Calculated properties

W2MoS3Se3 (space group Cm) by rev-vdW-DF2 => computed energy band gap 0.94 eV
Co$_{3}$MoN$_{4}$ (space group Pmn2$_{1}$, No. 31) by HSE06 => computed energy band gap 0.00 eV
HgS (mercury sulfide) (space group R3m, No. 160) by vdW-DF-C09 => computed energy band gap 0.00 eV; vs observed: HgS (red, P3121): band gap 2.07 eV
SnZnS$_{2}$ (space group R3m, No. 160), (0001) in-plane biaxial strain of +1.5% by LDA (VWN) => computed energy band gap 0.87 eV
BaAuZn$_{2}$ (space group R3m, No. 160), at the lattice parameters of BaCuZn$_{2}$ by r2SCAN+SOC => computed energy band gap 0.00 eV
ZrSiO$_{4}$ (zirconium silicate) (space group I4$_{1}$/amd, No. 141), (110) in-plane biaxial strain of +3% by M11-L => computed energy band gap 4.83 eV; vs observed: unstrained ZrSiO4 (body-centred tetragonal, I41/amd): band gap 6.5 eV (approximate)
Lu$_{4}$Ir$_{2}$AgAuC$_{2}$ (space group I4/mmm, No. 139) by vdW-DF2 => computed energy band gap 0.00 eV
MgCd$_{3}$Zn$_{2}$Se$_{6}$ (space group P3m1, No. 156), +2.4% equibiaxial strain in (11$\bar{2}$0), other strain components zero by TM => computed energy band gap 0.88 eV
AgAuCuSbS$_{4}$ (space group P222, No. 16) by HSE06 => computed energy band gap 1.92 eV
Mg2PbSe3 (space group C2/m) by revTPSS => computed energy band gap 1.19 eV
ZnHg2Cu3 (space group P-3m1) by r2SCAN+SOC => computed energy band gap 0.00 eV
K$_{2}$Zn$_{2}$AsSb (space group P$\bar{6}$m2, No. 187) by PBE0 => computed energy band gap 1.06 eV
AcF$_{2}$I (space group P$\bar{3}$m1, No. 164), -2.4% uniaxial deformation along [1$\bar{1}$00], cell otherwise fixed by rVV10 => computed energy band gap 4.03 eV
BaLaAu$_{2}$Sn$_{2}$ (space group P$\bar{3}$m1, No. 164) by WC => computed energy band gap 0.00 eV
K$_{2}$ThSb$_{2}$ (space group P$\bar{3}$m1, No. 164) by LDA => computed energy band gap 0.84 eV
gamma-MgH2 (space group Pbcn), started as Pbcn by HSE06 => computed energy band gap 4.74 eV
ZrTiMoLi (space group F$\bar{4}$3m, No. 216) by HSE06 => computed energy band gap 0.00 eV
SnZrSi$_{2}$O$_{7}$ (space group C2, No. 5) by HSE06 => computed energy band gap 4.23 eV
LaMoN$_{3}$ (space group Pmc2$_{1}$, No. 26) by LDA => computed energy band gap 1.20 eV
In$_{2}$GaN$_{3}$ (space group P$\bar{3}$m1, No. 164), pressurized to 20 GPa by HSE06 => computed energy band gap 2.19 eV
Ti$_{2}$Zr$_{3}$S$_{4}$Se$_{6}$ (space group P3m1, No. 156) by TASK => computed energy band gap 0.15 eV
CaPdF$_{6}$ (space group Fm$\bar{3}$m, No. 225) by DD-RSH-CAM => computed energy band gap 8.96 eV
YNbO$_{4}$ (yttrium niobate) (space group I4$_{1}$/amd, No. 141), shear strain of +1.5% between the [100] and [001] directions by rev-vdW-DF2 => computed energy band gap 4.11 eV; vs observed: unstrained YNbO4 (monoclinic fergusonite, C2/c): band gap 4.55 eV (powder, UV-vis diffuse reflectance)
AgMg$_{2}$GaO$_{4}$ (space group I$\bar{4}$2m, No. 121), shear strain of +3.38% between the [001] and [100] directions by PBEsol => computed energy band gap 0.79 eV
skippenite (Bi$_{2}$Se$_{2}$Te) (space group R$\bar{3}$m, No. 166), (0001) in-plane biaxial strain of -1.5% by DD-r2SCANH => computed energy band gap 1.30 eV; vs observed: unstrained Bi2Se2Te (alloy, R-3m): band gap 0.25 eV (ARPES at 10-80 K)
Li$_{4}$RaSb$_{2}$ (space group R$\bar{3}$m, No. 166), (0001) in-plane biaxial strain of +1% by r2SCAN => computed energy band gap 0.95 eV
ZnTlAlSeS$_{2}$Te (space group P1, No. 1) by HSE06 => computed energy band gap 1.66 eV
HfZrTa$_{2}$Ge$_{2}$ (space group I4mm, No. 107), +1% [110] uniaxial strain by mBEEF => computed energy band gap 0.00 eV
InGa$_{2}$PBi$_{2}$ (space group P3m1, No. 156) by r2SCAN => computed energy band gap 0.00 eV
CdMg$_{2}$Se$_{3}$ (space group Immm, No. 71) by r2SCAN => computed energy band gap 1.23 eV
NbIrCoAl (space group F$\bar{4}$3m, No. 216) by HSE06 (remark: doubtful) => computed energy band gap 0.46 eV
Zr$_{2}$TaNb$_{5}$Se$_{12}$ (space group P1, No. 1) by PBEsol => computed energy band gap 0.30 eV